Calculated properties

W2Ta2C3 in C2/m; r2SCAN+rVV10; formation energy per atom -0.4 eV atom⁻¹
ScGa2AlN4 in Pm; DFT (LDA) (remark: doubtful); harmonic average of the effective mass of holes over crystal directions 0.644 m_0
Co5Ni6Al in Immm; DFT-PBEsol; mass density 8.816 g/cm3; average nearest-neighbour interatomic distance 2.421 Å; cell parameter a 3.456 Å; cell parameter along the b axis 7.061 Å; unit cell dimension c 10.40 Å; ⟨dNN⟩ (Co site, 12-fold coordination) 2.459 Å
LiLa2RuO6 in C2/m; SevenNet-l3i5 (machine-learned potential); formation energy per atom -2.4 eV atom⁻¹
Mn in Im-3m, at 10 GPa; DFT-PBEsol; density of states within about 0.2 eV of the Fermi energy 1.955 states/eV per atom; average band velocity magnitude at EF 3.115 10⁵ m/s; spin polarisation of the electronic states near the Fermi level 27.85 %; max. atomic spin moment ms 0.530 Bohr magnetons; vs experiment: Mn (I-43m) at ambient pressure: ordered moment 0.6 μB (for Mn)
MoSn2S4Se2 in C2/m, +2% biaxial strain in the (001) plane; hybrid DFT (HSE06); net spin moment 0.2 μB/atom
Cu2SnTe3 in Cmc2_1, -2% biaxial strain in the (001) plane; DFT (r2SCAN); cell parameter a 12.69 Å; cell parameter along the b axis 7.307 Å; unit cell dimension c 7.233 Å; mass density 6.228 g/cm3; average nearest-neighbour interatomic distance 2.582 Å; shortest bond length from Te to its first coordination sphere 2.546 Å; vs experiment: unstrained Cu2SnTe3 (cubic, F-43m): density 6.29 g/cm³ (X-ray density, X-ray diffraction)
Ti6RuBi in Pm-3, at 6 GPa; DFT (r2SCAN) (remark: doubtful: the average over energy may be far from the value at the Fermi level itself, and can even change the other way); density of states within about 0.2 eV of the Fermi energy 1.186 states/eV per atom